First-principles data

Bi2Sb2S3 [R-3m] was studied in HSE06 with spin-orbit coupling, where its inversion energy by HSE06 (negative if inverted) equals -1.44 eV, its band gap by HSE06 with spin-orbit coupling equals 0.13 eV and its topological band gap by HSE06 equals 0.13 eV.
Within r2SCAN meta-GGA, the (2-1-12) surface of LaGeSbO6 [P312] is found to have a surface energy of 1.14 J/m2.
Within Boltzmann equation in r2SCAN, InAl2P3 [Cc] is found to have a share of the lattice thermal conductivity that is tunnelling between modes at 300 K by the Boltzmann equation in r2SCAN of 0.00 %, a ratio of the best direction's lattice thermal conductivity to the worst's at 300 K by the Boltzmann equation in r2SCAN of 1.21, a lattice thermal conductivity in its worst direction at 300 K by the Boltzmann equation in r2SCAN of 21.69 W/(m K), a mean width of the phonons, as a share of their frequency, at 300 K by the Boltzmann equation in r2SCAN of 0.50 % and a mean lattice thermal conductivity in r2SCAN at 300 K of 24.39 W/(m K).
Within r2SCAN meta-GGA, Cu2SiSe3 [Cc] is found to have a volume of 20.7 Å³/atom.
Within r2SCAN, harmonic, Ba5SiI4 [I4/m] is found to have a lowest optical phonon at Γ (negative if imaginary) by r2SCAN of 38 cm⁻¹, a highest phonon at Γ without the LO shift by r2SCAN of 213 cm⁻¹, a lowest phonon among the waves that double the cell (negative if imaginary) by r2SCAN of 19 cm⁻¹, a most imaginary phonon (negative, or 0 if there is none) by r2SCAN of 0 cm⁻¹, a top of the phonon spectrum by r2SCAN of 214 cm⁻¹ and a mean phonon frequency by r2SCAN of 83 cm⁻¹.
Within r2SCAN+rVV10, RbH3P2O6 [P-1] is found to have a shear modulus of 11 GPa and a Young's modulus of 28 GPa.
Li4Mn3Ti2O10 [P-1] was studied in r2SCAN+U (remark: with a line 81% as strong at 350 cm⁻¹), where its frequency of the strongest infrared line equals 464 cm⁻¹.
Within r2SCAN meta-GGA, Fe4Co5 [I4/mmm] is found to have a mean ε2 of the transitions between bands from 800 to 2500 nm of 18.9, a mean absorption of a small sphere in water from 700 to 1350 nm of 6.0 μm² per μm³ and a mean absorption of a small sphere in water from 400 to 700 nm of 14.7 μm² per μm³.
Within r2SCAN+rVV10, strontium thiocyanate [C2/c] is found to have a density of 2.60 g/cm³, an energy above competing phases of 143 meV/atom and a cohesive energy of 5.31 eV/atom.
Within r2SCAN meta-GGA, Cu4MnSe4 [P-43m] (temperature: 300) (remark: without scattering by electrons or spins; metallic, and in good metals electrons carry most of the heat; the lattice part leaves out scattering by electrons, so may be too high) is found to have a lattice thermal conductivity in its best direction at 300 K by the Boltzmann equation in r2SCAN of 3.90 W/(m K), a mean lattice thermal conductivity with one isotope of each element at 300 K by the Boltzmann equation in r2SCAN of 3.93 W/(m K), a lattice thermal conductivity along a at 300 K by the Boltzmann equation in r2SCAN of 3.90 W/(m K), a lattice thermal conductivity along b at 300 K by the Boltzmann equation in r2SCAN of 3.90 W/(m K) and a lattice thermal conductivity along c at 300 K by the Boltzmann equation in r2SCAN of 3.90 W/(m K).
Within r2SCAN meta-GGA, ordered BeSn0.5Ge0.5P2 [I-4] is found to have a lattice thermal conductivity in its best direction at 300 K by the Boltzmann equation in r2SCAN of 41.29 W/(m K).
Rb3RhF6 [Fm-3m] was studied in r2SCAN+rVV10, where its density equals 4.23 g/cm³, its energy above competing phases equals 18 meV/atom and its cohesive energy equals 3.98 eV/atom.
a HfGeTe3(102) slab [Pnma] was studied in r2SCAN+D4, where its surface energy equals 0.17 J/m2.
Within Ziman's formula (on r2SCAN's electron-phonon coupling, with PBEsol's spin-orbit correction), tantalum nitride [P-62m] is found to have a rise of the phonon-limited resistivity with temperature at 300 K of 0.438 % per K.
Within r2SCAN+rVV10, Ga5SnSb3Te [P1] is found to have a bulk modulus of 52 GPa.
ordered GaTe0.25Se0.75 [Cm] was studied in r2SCAN, of the electrons alone, at long wavelengths, where its birefringence equals 0.343 and its refractive index equals 2.698.
Within r2SCAN0, Ba2HoNbO6 [Fm-3m] (remark: 4f levels left out) is found to have a computed band gap of 5.67 eV.
ordered Mg0.4Hg0.2Zn0.4Se [I-4m2] was studied in r2SCAN meta-GGA, where its energy of formation equals -0.96 eV/atom.
Within r2SCAN meta-GGA, an Y3Rh4Hg(0001) slab [R-3m] is found to have a surface energy of 1.44 J/m2.
ZnSiAsP [I212121] was studied in HSEsol, where its energy of formation equals -0.32 eV/atom.
BiSb3Se6 [P21/m] was studied in r2SCAN+rVV10, where its bulk modulus equals 30 GPa.
BaErAgS3 [C2/m] was studied in r2SCANh (remark: 4f levels left out), where its computed band gap equals 1.84 eV.
Rb2AgPS4 [P-1] was studied in HSE06+D3, where its computed band gap equals 3.66 eV. In experiments on Rb2AgPS4 (P-1), the band gap is 2.6 eV (298 K, diffuse reflectance).
Cu2CdSnTeS3 [Cm] was studied in HSE06 hybrid DFT, where its volume equals 23.6 Å³/atom.
SrNi4O8 [R-3m] was studied in r2SCAN+U with independent particles and r2SCAN+U's gap, at long wavelengths, where its long-wave birefringence by independent particles equals 0.617 and its long-wave refractive index by independent particles equals 2.72.
Within r2SCAN, from the Fermi surface, Pd6Au3In [P21/m] is found to have a mean plasma frequency of 4.47 eV.
Within DFT-LDA, a Ti2NbBi(100) slab [P42/mmc] is found to have a surface energy of 1.73 J/m2.
Within Boltzmann equation in r2SCAN, In3GaO6 [R-3] is found to have a share of the lattice thermal conductivity that is tunnelling between modes at 300 K by the Boltzmann equation in r2SCAN of 5.26 %, a ratio of the best direction's lattice thermal conductivity to the worst's at 300 K by the Boltzmann equation in r2SCAN of 1.19, a lattice thermal conductivity in its worst direction at 300 K by the Boltzmann equation in r2SCAN of 10.47 W/(m K), a mean width of the phonons, as a share of their frequency, at 300 K by the Boltzmann equation in r2SCAN of 1.96 % and a mean lattice thermal conductivity at 300 K by the Boltzmann equation in r2SCAN of 11.79 W/(m K).
Within r2SCAN meta-GGA, a Ba3Au2Sn3(021) slab [Cmcm] is found to have a work function of 2.36 eV.
pyrochlore lutetium titanate [Fd-3m] was studied in an optimally tuned hybrid (PBE-based, with a spin-orbit correction), where its computed excess of the least direct gap over the band gap, by the optimally tuned hybrid equals 0.02 eV.
a V6AlGe(201) slab [Pm-3] was studied in r2SCAN meta-GGA, where its work function equals 4.34 eV.
Within r2SCAN's bands fitted to HSE06's (with spin-orbit coupling), ordered Sn0.2Ge0.8Te0.8Se0.2 [R3m] is found to have a band gap of the bands used, in HSE06 with spin-orbit coupling of 0.53 eV.